First-principles data

orthorhombic ordered Ga0.75Al0.25Sb0.5P0.5 (Cmm2, No. 35) was studied in MS1, where its volume per atom equals 24.7 Å³/atom. Within LDA, trigonal Hf2TaS3Te3 (P3m1, No. 156) is found to have a theoretical electronic band gap of 0.00 eV. tetragonal HfTi2In (P4/mmm, No. 123) was studied in WC, where its average DOS within approximately ±0.2 eV of the Fermi level equals 0.979 states/eV per atom. Within r2SCAN, tetragonal CuAlSiSe4 (I-4, No. 82) (remark: without LO-TO splitting) is found to have a highest phonon wavenumber at q = 0 (without LO–TO splitting) of 417 1/cm. Within HISS, HfTa (Fd-3m) is found to have an average DOS within approximately ±0.2 eV of the Fermi level of 1.246 states/eV per atom and a mean Fermi velocity ⟨vF⟩ of 3.488 10⁵ m/s. hexagonal CsSrCO3F (P-6m2, No. 187) ((11-20)-plane biaxial strain: +1.5%) was studied in r2SCAN (remark: without LO-TO splitting), where its highest phonon wavenumber at q = 0 (without LO–TO splitting) equals 1448 1/cm. tetragonal Y3Mg2Al (P4/mmm, No. 123) was studied in PBEsol, where its bulk modulus B equals 51 GPa. hexagonal Hf2N2S (P6_3/mmc, No. 194) was studied in r2SCAN, where its wavenumber of the lowest-lying optical phonon at the Brillouin zone centre (negative if imaginary) equals 51.00 1/cm, its average lattice thermal conductivity at 300 K equals 19.09 W/mK, its lattice contribution to the thermal conductivity normal to the c axis at 300 K equals 22.97 W/mK, its lattice thermal conductivity κL along c at 300 K equals 11.33 W/mK and its Tr(κL)/3 at 300 K with zero isotopic mass variance equals 19.35 W/mK. Within HSE06, hexagonal Ca3AlAsO3 (P6_3/mmc, No. 194) is found to have a theoretical electronic band gap of 1.63 eV. Within PBEsol, tetragonal TmBi2O4Br (P4/mmm, No. 123) is found to have a theoretical electronic band gap of 0.00 eV. CdHg3ZnSe5 (Imm2) (at 8 GPa) was studied in PBEsol, where its volume per atom equals 24.4 Å³/atom. trigonal Sr3Ag2Mg2P4 (P-3m1, No. 164) was studied in LDA, where its theoretical minimum direct band gap equals 0.619 eV. orthorhombic Hf2NbN3 (Immm, No. 71) was studied in HLE17, where its average DOS within approximately ±0.2 eV of the Fermi level equals 0.334 states/eV per atom. BaSrScNbO6 (Cm) was studied in HSE06, where its theoretical minimum direct band gap equals 4.403 eV. monoclinic Ti2PtSi2 (C2/m, No. 12) was studied in r2SCAN, where its length of lattice vector a equals 6.430 Å, its b-axis length equals 7.628 Å, its unit-cell edge length c equals 3.752 Å, its mass per unit volume equals 7.713 g cm⁻³, its mean nearest-neighbor separation equals 2.459 Å and its average distance between Pt and its 4 nearest neighbours equals 2.382 Å. monoclinic CaAl2O4 (P2_1/m, No. 11) was studied in PBEsol, where its volume per atom equals 10.3 Å³/atom. As measured, CaAl2O4 (P21/c) has a volume of 12.76 Å³/atom (diffraction).